DFT results

| Compound | Symmetry | System | Method | Remark | Result | measured |
|---|---|---|---|---|---|---|
| cubic SnMg₆SiNF | F-43m, No. 216 | -0.8% uniaxial strain along [111] | DFT (PBEsol) | - | energy relative to the unstrained cell 0.368 meV/atom; uniaxial stress, positive in tension -0.854 GPa | - |
| rhombohedral Mg₇Se₆Te | R3m, No. 160 | - | SevenNet-l3i5 (machine-learned potential) | - | elastic constant C44 15.91 GPa; Poisson's ratio (Hill average) 0.312; longitudinal speed of sound in a polycrystal 4.505 km/s; transverse speed of sound in a polycrystal 2.356 km/s; elastic Debye temperature 258.4 K | - |
| 1T-PdSe₂ | - | +2% uniaxial strain along [1-100] | r2SCAN meta-GGA | - | mean transverse strain -0.811 % | - |
| cubic IrMoTaMn | P-43m, No. 215 | - | DFT (PBEsol) | - | formation energy -0.2 eV per atom | - |
| orthorhombic Al₂Rh₃Ir₃ | Pmmm, No. 47 | - | DFT-LDA | - | formation energy -0.4 eV per atom | - |
| tetragonal Mo₅NbTiTa | I4mm, No. 107 | - | DFT-LDA | doubtful: it includes the strain energy of another functional's geometry | formation energy -0.1 eV per atom | - |
| tetragonal MnNb₂ | I4/mmm, No. 139 | - | MACE-MPA-0 (machine-learned potential) | - | volume 16 Å³ per atom | - |
| tetragonal AlCd₃Pt₄ | I4/mmm, No. 139 | - | optPBE-vdW | - | volume 17 Å³ per atom | - |
| orthorhombic W₅Ti₂ | Fmmm, No. 69 | -2.25% biaxial strain in the (001) plane | PET-OMat-S (machine-learned potential) | - | energy relative to the unstrained cell 19.69 meV/atom; mean in-plane stress, positive in tension -9.106 GPa | - |
| hexagonal AgCuBa₂Sb₂ | P-6m2, No. 187 | -2% uniaxial strain along [11-20] | HSE06 hybrid DFT | - | theoretical band gap 0.3 eV | - |
| orthorhombic AlCu₂Pt₃ | Cmmm, No. 65 | - | DFT (PBEsol) | - | elastic Debye temperature 313.2 K | - |
| monoclinic C₃Si₇ | Cm, No. 8 | +2.4% biaxial strain in the (001) plane, other dimensions held | DFT (PBEsol) | - | theoretical band gap 0.0 eV | - |
| La3Au2Sn4 | C2/m | - | PET-OMAD-S (machine-learned potential) | - | bulk modulus 60 GPa | - |
| cubic spinel Ge₃N₄ | - | -0.8% biaxial strain in the (110) plane | mBJ | - | electron effective mass 0.37 electron masses | - |
| monoclinic Pt₄Pd | C2/m, No. 12 | at 8 GPa | r2SCAN meta-GGA | - | longest distance from Pd to its first shell of neighbours 2.765 Å; change in volume -2.866 % | - |
| rhombohedral Al₇PAs₂Sb₄ | R3m, No. 160 | on the lattice of Ga7PAs2Sb4 | MS1 | - | theoretical smallest direct gap 0.982 eV | - |
| orthorhombic AlHf₇C₂N₂ | Pmm2, No. 25 | - | r2SCAN meta-GGA | - | density of states within about 0.4 eV of the Fermi level 0.445 states/eV per atom | - |
| Na2LiCoH6 | Fm-3m | - | HSE06 hybrid DFT | - | formation energy -0.3 eV per atom | - |
| Hg6S4SeTe | Cm | - | PET-OMat-S (machine-learned potential) | without LO-TO splitting | highest zone-center phonon 247 cm⁻¹ | - |
| Pb3Nb2O8 | R-3m | - | HSE06 hybrid DFT | - | electron effective mass 1.55 electron masses | - |
| orthorhombic CoTiSr₄O₈ | Cmmm, No. 65 | - | r2SCAN meta-GGA | doubtful: the cell may not be fully relaxed | lattice constant a 5.408 Å; lattice constant b 12.52 Å; lattice constant c 5.404 Å; shortest distance from Co to its first shell of neighbours 1.879 Å; longest distance from Co to its first shell of neighbours 1.920 Å | - |
| tetragonal ordered Cd₀.₈Mg₀.₂Se | I-4, No. 82 | - | DFT-LDA | - | hole mass (harmonic mean over directions) 0.205 m_e | - |
| kesterite Cu2ZnSnSe4 | I-4 | - | r2SCAN meta-GGA | - | volume 23 Å³ per atom | Cu2ZnSnSe4 (I-42m): volume = 22.93 Å³/atom (diffraction) |
| tetragonal NiFe₃Co₄ | P-4m2, No. 115 | - | DFT (PBEsol) | - | lattice constant a 3.450 Å; lattice constant c 7.194 Å; density 8.961 g/cm³; mean distance to the nearest neighbour 2.439 Å; shortest distance from Co to its first shell of neighbours 2.439 Å; longest distance from Co to its first shell of neighbours 2.530 Å | - |